Crystal  Space group  System  Theory  Remark  Result  experimental value
GeCl3  R-3  -  GW (G₀W₀@r2SCAN)  -  calculated band gap 6.8 eV  -
Au2InBi  Pmmm  -  PET-OMat-S (machine-learned potential)  -  formation energy -0.1 eV/atom  -
V7Ni  Im-3m  -  PET-OMat-S (machine-learned potential)  without LO-TO splitting  highest zone-center phonon 281 cm-1  -
CoRhAu  P4/nmm  -  PBEsol+DMFT  -  largest lasting moment of a d shell in the paramagnet 1.158 μB; largest instantaneous moment of a d shell 1.759 μB; mass enhancement of the quasiparticles 2.523  -
Tl2Te  P-3m1  +4.5% biaxial strain in the (0001) plane  r2SCAN  doubtful: two programs disagree under PBEsol  energy relative to the unstrained cell 12.58 meV/atom  -
Co2AgS4  Fd-3m  -  LAK  -  density of states within about 0.4 eV of the Fermi level 0.456 states/eV per atom  -
Au5Pt  P-62m  -  EAM (force field)  -  shear modulus (Hill average) 29.28 GPa; Young's modulus (Hill average) 83.00 GPa; elastic constant C11 210.1 GPa; elastic constant C12 154.9 GPa; elastic constant C13 133.2 GPa; elastic constant C33 240.0 GPa  -
bismuth sesquioxide (Bi2O3)  P31c  ε_biax = -3.6% in the (0001) plane  PBEsol  -  lattice constant a 7.404 Å; lattice constant c 6.060 Å; density 10.76 g/cm³; mean distance to the nearest neighbour 2.165 Å; shortest distance from Bi to its first shell of neighbours 2.162 Å; longest distance from Bi to its first shell of neighbours 2.554 Å  unstrained Bi2O3 (monoclinic, P21/c): density 9.04 g/cm³
IrRh2Fe3Pt2  Fmmm  -  MACE-MPA-0 (machine-learned potential)  -  formation energy -0.1 eV/atom  -
CuPd4In  Cmmm  -  PET-OMat-S (machine-learned potential)  -  lowest optical phonon at the zone centre (negative if imaginary) 105.2 cm⁻¹  -
Ta3SBr7  Cm  -  rev-vdW-DF2  -  median energy of the optical transitions 4.370 eV  -
Nb3MoC2N2  P3m1  -  SCAN  -  reflectance at 589 nm 46.76 %; refractive index at 589 nm 4.176; extinction coefficient at 589 nm 2.141; refractive index at 193 nm 2.195; extinction coefficient at 193 nm 2.298  -
InSnCrCl6  P3  -  rVV10  doubtful  hole mass (harmonic mean over directions) 2.612 m_e; largest spin moment on one atom 2.707 μB  -
ScZrTaO6  P42nm  under 10 GPa  HSE06  -  calculated band gap 4.7 eV  -
ZrNb2MoS8  P3m1  -  r2SCAN+D3(BJ)  -  formation energy -1.3 eV/atom  -
carbon dioxide (CO2)  Cmce  -  optB86b-vdW  -  volume 14 Å³/atom  CO2 (Pa-3): volume 14.82 Å³/atom (150 K, diffraction)